Simulation summary

| compound | symmetry | system | theory | remark | result | experimental value |
|---|---|---|---|---|---|---|
| PbBa4O5 | #79 | - | DFT (PBEsol) | - | crystallographic density Dx 6.835 g/cm3; average nearest-neighbor distance ⟨dNN⟩ 2.582 Å; lattice constant a 8.556 Å; cell length c 5.553 Å; average distance from the Ba site to its 6 nearest neighbors 2.738 Å | - |
| Sn6AgNi2 | #12 | - | SevenNet-l3i5 (machine-learned potential) | - | compression modulus 53 GPa | - |
| CdSiP2 | I-42d | -1.5% biaxial strain in the (001) plane | DFT-LDA | - | hole conductivity effective mass (directional harmonic mean) 0.272 m₀ | unstrained CdSiP2 (chalcopyrite, I-42d): hole mass 0.7 m_e |
| BiAuTe | #15 | +1.6% equibiaxial strain in (001) | HSE06 hybrid DFT | - | longest Au–X distance (X = first-shell neighbor) 3.438 Å; strain along the (001) plane normal -0.411 % | - |
| Bi2CaO6 | #162 | -0.5% equibiaxial strain in (10-10) | DFT (PBEsol) | doubtful | hole conductivity effective mass (directional harmonic mean) 3.490 m₀ | - |
| HgPb2Se2Cl2 | #12 | - | r2SCAN meta-GGA | - | E_f -0.77 eV/atom | - |
| AlZr2O | #194 | fixed Ti2AlO cell | MACE-MPA-0 (machine-learned potential) | - | polycrystalline shear modulus in the Voigt-Reuss-Hill approximation 49.39 GPa; VRH Young's modulus 140.4 GPa; elastic constant C11 288.6 GPa; elastic constant C12 267.7 GPa; elastic constant C13 328.5 GPa; elastic constant C33 543.4 GPa | - |
| Sr6AlInO2 | Fm-3m | +0.75% biaxial strain in the (001) plane | r2SCAN meta-GGA | - | crystallographic density Dx 4.134 g/cm3; average nearest-neighbor distance ⟨dNN⟩ 2.807 Å; minimum first-shell coordination distance d_min of O 2.569 Å; longest O–X distance (X = first-shell neighbor) 2.614 Å; strain along the (001) plane normal -0.976 % | - |
| Zn2CuPdBa4 | #187 | - | rVV10 | without LO-TO splitting | highest phonon wavenumber at q = 0 (without LO–TO splitting) 161 cm-1 | - |
| Cs6OSe2 | #164 | under 0.5 GPa | DFT (PBEsol) | - | me* 0.31 m₀ | - |
| C12H4N2S2 | #2 | - | HSE06+D3 | - | average volume per atom 12.9 Å^3/atom | volume 12.47 Å³/atom (150 K, diffraction) |
| Mn2PbF6 | #162 | - | r2SCAN meta-GGA | - | average volume per atom 15.4 Å^3/atom | - |